Computed values

Crystal; Space group; Case; Functional; Remark; Calculated bandgap energy [eV]; experimental value
SnTi3Se8; No. 81; -; DFT (PBEsol); -; 0.86; -
B3 ZnO; -; -; GW (G0W0@PBE); -; 1.65; band gap 3.27 eV (zinc blende)
SiGe; No. 187; +2% uniaxial deformation along [11-20]; hybrid DFT (HSE06); doubtful: the step to a band edge, which was taken from another method's bands, may not hold here; 0.75; Si0.5Ge0.5 (alloy, amorphous): optical gap 1.43 eV (film, hydrogenated a-Si,Ge:H, about 50 at.% Ge, magnetron sputtered, Tauc plot)
Li2CdPb; No. 216; -; DFT (PBE); -; 0.00; -
SnSi5Ge6; No. 5; +2% uniaxial deformation along [010]; DFT (PBEsol); -; 0.30; -
C15 SrPd2; Fd-3m; on the lattice of SrRh2; PW91+SOC; -; 0.00; -
WMo2S6; Cm; +1.5% uniaxial strain along [010], other dimensions held; HSE06@PBE; doubtful: the k-points may have missed a band edge, or a crossing of bands; 1.31; -
Ti2Cl3I3; No. 6; +2.25% uniaxial deformation along [010]; r2SCAN+rVV10; -; 0.22; -
MgAgAs-type LuAuSn; -; at 1 GPa; DFT (PBEsol); -; 0.00; -
SiO2; P212121; -; DFT (LDA); -; 5.39; SiO2 (phase not stated): band gap 9.0 eV (300 K)
Ti2SiN; R-3m; -; TPSS; -; 0.00; -
LaF3; Pnma; -1% uniaxial strain along [100]; DFT (PBEsol); -; 6.24; unstrained LaF3 (P-3c1): optical gap 10.1 eV (295 K, synchrotron VUV absorption edge)
InAlAsSb; No. 25; -0.75% (100) biaxial strain; GW (G0W0@PBE); -; 0.54; -
CaPbF4; No. 166; ε_biax = +2% in the (0001) plane, all other strains zero; WC; -; 4.61; -
Ni3O4 spinel; -; -; optB88-vdW; -; 0.00; -
cubic KNbO3; -; ε_biax = +3% in the (001) plane, all other strains zero; hybrid DFT (HSE06); -; 2.52; -